Calculated properties

Calculations on trigonal Sc$_3$SeBr$_7$ in P3m1 with HSE06 yield a theoretical band gap of 3.4 eV.
With r2SCAN, we obtain for tetragonal NiIr intermetallic in P4/mmm a density of 16.80 g/cm³ and a cohesive energy of 5.83 eV/atom.
With r²SCAN+rVV10, we obtain for monoclinic TcO$_4$Se in P2$_1$/m a density of 5.47 g/cm³, an energy above competing phases of 103 meV/atom and a cohesive energy of 4.61 eV/atom.
Calculations on CuFeSeI in P3m1 with r²SCAN+rVV10 yield a theoretical band gap of 0.4 eV.
Calculations on BiPO4 in P4/nbm with r2SCAN yield a volume of 12 Å³/atom. When BiPO4 (P21/m) is measured, the volume is 13.44 Å³/atom (diffraction).
With r2SCAN, we obtain for tetragonal EuBi$_2$ intermetallic in I4$_1$/amd a volume of 32 Å³/atom.
With r²SCAN+rVV10, we obtain for rock salt PbTe a shear modulus of 28 GPa and a Young's modulus of 69 GPa. Experimentally, it has a shear modulus of 22 GPa (cubic, 293 K, polycrystal average from single-crystal data) and a Young's modulus of 58 GPa.
Calculations on monoclinic niobium bromide NbBr$_4$ in C2/m with r²SCAN+rVV10 yield a density of 4.77 g/cm³, an energy above competing phases of -13 meV/atom and a cohesive energy of 3.60 eV/atom. Experimentally, NbBr4 (orthorhombic) has a density of 4.65 g/cm³.
With r²SCAN+U, we obtain for MnSr$_2$Ge$_2$O$_7$ melilite a density of 4.42 g/cm³ and an energy above competing phases of -7 meV/atom.
With r²SCAN+rVV10, we obtain for rhombohedral ScMn$_2$SbO$_6$ in R3 a largest atomic moment of 4.10 μB, a magnetisation of 0.00 T and a lead of parallel spins over the best other order of -32 meV per magnetic atom. Experiment gives it an ordered moment of 4.62 μB (for Mn, 4 K, neutron powder diffraction).
Calculations on monoclinic lithium manganese palladium oxide LiMnPd$_2$O$_6$ in C2/m with r²SCAN+U yield a largest atomic moment of 2.66 μB, a magnetisation of 0.00 T, a size of the spin polarisation at Fermi level of 0.0 % and a lead of parallel spins over the best other order of -18 meV per magnetic atom.
Calculations on tetragonal As$_4$O$_9$F$_2$ in I4/m with r²SCAN+D4 yield a magnetic moment of 0.0 μB/atom.
Calculations on half-Heusler MnNiSb in F-43m with r²SCAN+rVV10 yield a formation energy of -0.4 eV/atom.
With r2SCAN, we obtain for tetragonal EuHfIr$_2$Pt$_4$ intermetallic in I4/mmm a bulk modulus of 224 GPa.
With r²SCAN+rVV10, we obtain for trigonal cadmium manganese bromide Cd$_2$MnBr$_6$ in P-31m a volume of 28 Å³/atom.
With r2SCAN, we obtain for tetragonal TiRhPd$_2$ intermetallic in P4/mmm a theoretical band gap of 0.0 eV.